Simulation summary

When Al5O6(BO3) (Cmc21) is calculated with r2SCAN, the Kurtz–Perry effective second-harmonic generation coefficient d$_{KP}$ is 0.22 pm/V, the maximum second-order NLO coefficient d for co-polarized fundamental and SH waves is 0.33 pm/V and the Miller's delta is 0.056 pm/V.
When M'-fergusonite HoTaO$_{4}$ (at 600 K) is calculated with r2SCAN, the force from third-order IFCs as % of that from second-order IFCs at classical thermal displacements is 20, the percentage of the inverse lifetime of heat-carrying phonons due to four-phonon collisions is 9 and the wave-like tunneling share of κ$_{L}$ in percent is 14.
We ran r²SCAN+rVV10 on tetragonal Al$_{2}$TeSe$_{4}$ (I4/m, #87) (at 600 K) and found that its force from third-order IFCs as % of that from second-order IFCs at classical thermal displacements is 23, its percentage of the inverse lifetime of heat-carrying phonons due to four-phonon collisions is 12 and its wave-like tunneling share of κ$_{L}$ in percent is 5.
When triclinic TiV$_{7}$O$_{12}$ (P1, #1) is calculated with r²SCAN+U and HSE06 (remark: signs depend on the cell's orientation), the piezoelectric stress coefficient e$_{11}$ is 0.31 C m⁻², the piezoelectric stress coefficient e$_{12}$ is -0.28 C m⁻², the piezoelectric stress coefficient e$_{13}$ is 0.25 C m⁻², the piezoelectric stress coefficient e$_{14}$ is -0.11 C m⁻², the piezoelectric stress coefficient e$_{15}$ is 0.28 C m⁻² and the piezoelectric stress coefficient e$_{16}$ is -0.57 C m⁻².
When gamma-MnSe is calculated with r²SCAN and HSE06, the centre of the most intense infrared absorption band is 214 cm-1, the IR intensity of the most intense mode is 216 km/mol, the total infrared intensity is 337 km/mol and the maximum polar LO phonon wavenumber is 259 cm-1.
When rhombohedral Ge$_{5}$Te$_{6}$ (R$\bar{3}$m, #166) is calculated with PBEsol + spin-orbit coupling, the plasma energy ħω_p along a is 3.8 eV and the ħω_p,c is 3.2 eV.
When triclinic MgFeV(P$_{2}$O$_{7}$)$_{2}$ (P1, #1) (at 600 K) is calculated with r²SCAN+U, the lattice thermal conductivity (κ$_{l}$) along [100] is 2.1 W m⁻¹ K⁻¹, the LTC along the b-axis is 1.8 W m⁻¹ K⁻¹ and the κ$_{ph}$ ∥ c is 1.6 W m⁻¹ K⁻¹.
When orthorhombic LiAuS (Fddd, #70) is calculated with r2SCAN, the √⟨u²⟩ per Cartesian component for Li at 298 K is 0.170 Å, the √⟨u²⟩ per Cartesian component for Au at 298 K is 0.143 Å and the √⟨u²⟩ per Cartesian component for S at 298 K is 0.134 Å.
We ran r2SCAN on orthorhombic Pd$_{2}$B (Pnnm, #58) and found that its ΔV$_{ZP}$/V$_{static}$ is 0.59 % of volume, its V(300 K) is 12.83 Å^3/atom, its theoretical density at a temperature of 300 K is 9.65 g/cm3, its bulk modulus K$_{0}$ in the static approximation is 183 GPa, its bulk modulus of elasticity at 0 K is 178 GPa and its bulk modulus of elasticity at 300 K is 173 GPa. Experimentally, it has a volume of 12.47 Å³/atom (diffraction) and a density of 9.93 g/cm³ (orthorhombic, theoretical density from lattice).
When p-type transport in monoclinic Y$_{3}$SbO$_{3}$ (C2/m, #12) is calculated with HSE06 + spin-orbit coupling, the maximum power factor per unit relaxation time (PF/τ) at 300 K is 18 ×10¹⁰ W/(m K² s), the maximum power factor per unit relaxation time (PF/τ) at 600 K is 42 ×10¹⁰ W/(m K² s) and the maximum power factor per unit relaxation time (PF/τ) at 900 K is 65 ×10¹⁰ W/(m K² s).
When perovskite KCoF3 (Pm-3m) is calculated with r²SCAN+U, the phonon free energy at 50 K is 41 meV per atom, the phonon free energy at 100 K is 38 meV per atom, the phonon free energy at 200 K is 23 meV per atom, the phonon free energy at 298 K is -2 meV per atom, the phonon free energy at 600 K is -119 meV per atom and the phonon free energy at 1000 K is -333 meV per atom.
We ran r²SCAN+rVV10 on hexagonal BaCa$_{3}$Te$_{4}$ (P6$_{3}$/mmc, #194) (at 600 K) and found that its grain-interior phonon thermal conductivity parallel to a at 100 nm grain size is 1.4 W m⁻¹ K⁻¹, its lattice contribution to the thermal conductivity along b within one grain of size 100 nm is 1.4 W m⁻¹ K⁻¹ and its lattice thermal conductivity along the c axis within a single 100 nm grain is 1.3 W m⁻¹ K⁻¹.
When tetragonal InCrSbO$_{6}$ (P4$_{2}$nm, #102) (at 300 K) is calculated with r²SCAN+U, the median mean free path of heat-carrying phonons is 47 nm, the median velocity of the phonons responsible for heat conduction is 3.5 km/s and the median relaxation time of heat-carrying phonons is 12 ps.
We ran HSE06 + spin-orbit coupling on conduction-band electrons in monoclinic Sn$_{4}$SeS$_{3}$ (Pm, #6) and found that its Seebeck coefficient S at T = 900 K and doping concentration 1e+18 cm⁻³ is -558 uV/K, its Seebeck coefficient S at T = 900 K and doping concentration 1e+19 cm⁻³ is -376 uV/K, its Seebeck coefficient S at T = 900 K and doping concentration 1e+20 cm⁻³ is -209 uV/K and its Seebeck coefficient S at T = 900 K and doping concentration 1e+21 cm⁻³ is -108 uV/K.
We ran r2SCAN on rhombohedral HfNb(PO$_{4}$)$_{3}$ (R3c, #161) (remark: signs depend on the cell's orientation) and found that its frequency-doubling coefficient d$_{33}$ is -2.74 pm/V, its frequency-doubling coefficient d$_{22}$ is 1.56 pm/V and its frequency-doubling coefficient d$_{31}$ is 1.02 pm/V.
When p-type transport in monoclinic TiS$_{3}$ (P2$_{1}$/m, #11) is calculated with r²SCAN + spin-orbit coupling (remark: The undoped crystal's own electrons and holes change the coefficient by 10 μV/K or more up to 10¹⁹ per cm³ at 600 K and up to 10¹⁹ at 900 K, and the second set's often at heavier doping and lower temperature too. Those values hang on the gap, and on giving electrons and holes the same relaxation time. r2SCAN usually makes a gap too narrow. HSE06 gives these bands a gap of 1.08 eV), the Seebeck coefficient S at T = 600 K and doping concentration 1e+18 cm⁻³ is 273 uV/K, the Seebeck coefficient S at T = 600 K and doping concentration 1e+19 cm⁻³ is 402 uV/K, the Seebeck coefficient S at T = 600 K and doping concentration 1e+20 cm⁻³ is 220 uV/K and the Seebeck coefficient S at T = 600 K and doping concentration 1e+21 cm⁻³ is 94 uV/K.
When Ba5Ru2O9Br2 (P63/mmc) is calculated with r2SCAN, the mean Ba on-site force constant is 91 N/m, the mean Ru on-site force constant is 578 N/m, the mean O on-site force constant is 167 N/m and the mean Br on-site force constant is 31 N/m.
When the nitrogen 1s core state in monoclinic YAl$_{7}$N$_{8}$ (Cm, #8) (reference: TiN, in space group 225) is calculated with r2SCAN, the binding energy with respect to the top of the valence band is 394.94 eV, the shift in binding energy is -2.23 eV, the initial-state CLS is -3.59 eV and the screening contribution to ΔE$_{B}$ is 1.36 eV.
We ran HSE06 on orthorhombic YZnInSe$_{3}$ (Cmcm, #63) and found that its high-frequency relative permittivity is 7.48, its refractive index is 2.74, its double refraction is 0.095, its sub-bandgap reflectance is 0.216 and its electronic part of the polarisability (α$_{el}$) is 25.6 Å³ per formula unit.
When wurtzite BeO is calculated with r2SCAN, the sum of the elastic compliance constants s$_{11}$ and s$_{12}$ at 0 K is 1.87 1/TPa, the S$_{13}$ at 0 K is -0.32 1/TPa and the S$_{33}$ at 0 K is 2.19 1/TPa.
When Ca2Ru3O8 (C2/m) is calculated with HSE06, the high-frequency relative permittivity is 5.38, the refractive index is 2.32, the double refraction is 0.680, the sub-bandgap reflectance is 0.158 and the electronic part of the polarisability (α$_{el}$) is 23.6 Å³ per formula unit.
When monoclinic Ba$_{3}$Ag$_{2}$Te$_{4}$ (C2/m, #12) is calculated with HSE06 + spin-orbit coupling, the undoped Seebeck coefficient along the best-conducting direction at 900 K is -519 uV/K, the intrinsic thermopower along the second most conductive direction at 900 K is -112 uV/K and the intrinsic S at T = 900 K along the principal axis with the smallest σ is 698 uV/K.
When ZrNi2Al5 (I4/mmm) is calculated with r2SCAN, the maximum phonon energy is 51 meV.
We ran r²SCAN+rVV10 on orthorhombic Cd$_{4}$TeSe$_{3}$ (Pmm2, #25) and found that its cadmium phonon band centre is 98 cm-1, its tellurium phonon band centre is 111 cm-1 and its selenium phonon band centre is 146 cm-1.
We ran r²SCAN+U on rhombohedral NiAuF$_{6}$ (R$\bar{3}$, #148) and found that its net spin moment is 0.12 μB per atom.
When monoclinic CsFeF$_{3}$ (C2/c, #15) is calculated with r²SCAN+U, the minimum iron–fluorine bond distance d$_{min}$ is 2.00 Å and the minimum cesium–fluorine bond distance d$_{min}$ is 3.03 Å.
We ran r²SCAN+rVV10 on orthorhombic K3LuSb2 (Ibam) and found that its ω$_{max}$ is 167 cm-1, its maximum ω$_{LO}$(Γ) is 166 cm-1, its average phonon frequency ⟨ω⟩ is 94 cm-1, its first-moment Debye temperature is 181 K, its widest gap in the phonon density of states is 0 cm-1 and its vibrational zero-point energy is 17.5 meV per atom.
When conduction-band electrons in triclinic Au$_{2}$SnF$_{8}$ (P$\bar{1}$, #2) is calculated with r²SCAN + spin-orbit coupling, the maximum power factor per unit relaxation time (PF/τ) at 300 K is 18 ×10¹⁰ W/(m K² s), the maximum power factor per unit relaxation time (PF/τ) at 600 K is 17 ×10¹⁰ W/(m K² s) and the maximum power factor per unit relaxation time (PF/τ) at 900 K is 14 ×10¹⁰ W/(m K² s).
When orthorhombic ScTaCo$_{2}$Sb$_{2}$ (Pmn2$_{1}$, #31) is calculated with r2SCAN, the maximum polar LO phonon wavenumber is 310 cm-1.
We ran r²SCAN+U and HSE06 on MgNiGa4O8 (R3m) (remark: signs depend on the cell's orientation) and found that its piezoelectric stress coefficient e$_{15}$ is -0.16 C m⁻², its piezoelectric stress coefficient e$_{22}$ is 0.26 C m⁻², its piezoelectric stress coefficient e$_{31}$ is -0.10 C m⁻² and its piezoelectric stress coefficient e$_{33}$ is 0.32 C m⁻².
We ran HSE06 on the Cu 2p3/2 core level of LaCu2 (P6/mmm) and found that its core-level binding energy referenced to the Fermi level is 930.64 eV.
We ran r2SCAN on monoclinic MnCr$_{2}$Se$_{4}$ (C2/m, #12) and found that its square root of the a-axis mean-square displacement of Se at 298 K is 0.089 Å, its r.m.s. amplitude of vibration of selenium parallel to the b axis at 298 K is 0.082 Å and its rms displacement of Se along c at 298 K is 0.082 Å.